Li2ScTaRh4 (space group R-3m, #166)
functional: PET-OMat-S (machine-learned potential)
bulk elastic modulus: 141 GPa

ordered Mg2Hf0.5Zr0.5O4 (space group C2/m, #12)
functional: DFT (r2SCAN)
remark: doubtful
harmonic mean of the directional hole effective masses: 1.825 m₀

BAs (space group F-43m, #216), at the lattice parameters of BP
functional: WC
effective mass of electrons: 0.28 m₀

CdMgC2S6 (space group R-3)
functional: PET-OMat-S (machine-learned potential)
bulk elastic modulus: 46 GPa

ordered Hf0.5Zr0.5Mn2 (space group P63mc, #186), ferromagnetically ordered
functional: DFT (PBEsol)
atomic volume: 13.6 Å3/atom

PbSnSe2 (space group R-3m, #166)
functional: PET-MAD-S 1.6 (machine-learned potential)
atomic volume: 28.6 Å3/atom

NaMnP3O9 (space group P-6c2, #188)
functional: PBE+U
atomic volume: 13.5 Å3/atom

BiPd (space group Cmc21, #36), ε_biax = +0.5% in the (001) plane
functional: PET-OMAD-S (machine-learned potential)
atomic volume: 20.9 Å3/atom
experiment: unstrained BiPd (Cmc21): volume = 20.90 Å³/atom (diffraction)

InAlN2 (space group P3m1), +2.25% uniaxial strain along [1-100], other dimensions held
functional: DFT (PBEsol)
calculated Eg^dir: 0.851 eV
experiment: Al0.5In0.5N (alloy, wurtzite, P63mc): optical gap = 2.56 eV (film, sputtered on sapphire, degenerate n-type 10^20-10^21 cm-3, Burstein-Moss shifted)

ZnTe (space group P63mc, #186)
functional: PET-MAD-S 1.6 (machine-learned potential)
atomic volume: 28.5 Å3/atom
experiment: ZnTe (F-43m): volume = 28.22 Å³/atom (diffraction)

BiSbSe3 (space group Cc, #9)
functional: DFT (PBE)
remark: doubtful
ε(0): 46.0

In2AlAs3 (space group I-4m2, #119), [110] axis strained uniaxially by -1%
functional: DFT (LDA)
remark: doubtful: the gap is so narrow that the bands may be crossed or inverted
calculated Eg: 0.06 eV

GaP (space group R-3m, #166), (11-20) plane strained biaxially by +1%, remaining dimensions unchanged
functional: DFT (r2SCAN)
remark: without LO-TO splitting
maximum zone-center phonon frequency (no LO-TO splitting): 453 1/cm
experiment: unstrained GaP (zincblende, F-43m): highest zone-centre phonon = 365 cm⁻¹ (quoted experimental phonon frequency)

In2O2ClBr (space group Pmm2)
functional: DFT (LDA)
atomic volume: 19.7 Å3/atom

Ca3BN3 (space group P4/mmm, #123), [100] axis strained uniaxially by +1.5%
functional: DFT (PBEsol)
calculated Eg: 0.43 eV

Hf3WSi2 (space group C2, #5)
functional: PET-MAD-S 1.6 (machine-learned potential)
bulk elastic modulus: 155 GPa

ScAlO3 (space group Cm, #8), under uniaxial strain of -3.6% in the [001] direction, other dimensions fixed
functional: DFT (PBEsol)
average distance from each atom to its closest neighbor: 1.846 Å
smallest first-neighbour distance of oxygen: 1.770 Å
distance from O to its farthest first-shell neighbor: 2.134 Å

YScN2 (space group P4/mmm), -0.8% uniaxial strain along [110]
functional: DFT (PBE)
avg. transverse strain εT: 0.171 %

WZr7N8 (space group P-3m1)
functional: PET-OMat-S (machine-learned potential)
atomic volume: 12.3 Å3/atom

cubic LaAlO3 (space group Pm-3m), -3% uniaxial strain along [111]
functional: GW (G0W0@PBE)
calculated Eg^dir: 4.758 eV
experiment: unstrained LaAlO3 (perovskite, R-3c): band gap = 5.6 eV

Rb2AuMnCl6 (space group P-3m1), on the lattice of Cs2AuMnCl6
functional: DFT (PBE)
average distance from each atom to its closest neighbor: 2.741 Å
avg. NN distance at the Rb site (12 neighbors): 3.795 Å

GaAl4P5 (space group Imm2), -0.5% uniaxial strain along [010]
functional: DFT (LDA)
remark: doubtful
effective mass of electrons: 0.32 m₀

LuScTa2O8 (space group P2, #3), ε_biax = -1.6% in the (001) plane
functional: DFT (PBE)
atomic volume: 12.1 Å3/atom

ordered W0.5Mo0.5Te2 (space group P-6m2, #187)
functional: rev-vdW-DF2
atomic volume: 25.6 Å3/atom

low quartz (SiO2), ε_biax = +2.4% in the (0001) plane
functional: r2SCAN+D4
strain energy per atom: 3.079 meV per atom
mean in-plane stress σ∥ (positive = tensile): 1.986 GPa

cristobalite-like BPO4, ε_biax = -1.6% in the (001) plane
functional: MACE-MPA-0+D3(BJ) (machine-learned potential)
strain energy per atom: 1.235 meV per atom
mean in-plane stress σ∥ (positive = tensile): -1.221 GPa

Cu2GaAl3 (space group Pmmm)
functional: PET-OMat-S (machine-learned potential)
atomic volume: 16.4 Å3/atom

Ti2MoPtSi4 (space group Pm, #6)
functional: DFT (PBEsol)
E_f: -0.55 eV/atom

PbSi3CGe3 (space group Pmm2, #25), at the lattice parameters of SnSi3CGe3
functional: DFT (PBEsol)
density of states N(E) averaged over approximately EF ± 0.2 eV: 0.247 states/eV per atom

inverse perovskite Sc3AlN
functional: DFT (PBEsol)
bulk elastic modulus: 117 GPa

Li3AgAuH5 (space group Imm2, #44)
functional: PBE+D3(BJ)
remark: without LO-TO splitting
maximum zone-center phonon frequency (no LO-TO splitting): 1290 1/cm

NaFeN (space group P63mc, #186), ε_biax = -0.5% in the (10-10) plane
functional: DFT (PBE)
atomic volume: 12.8 Å3/atom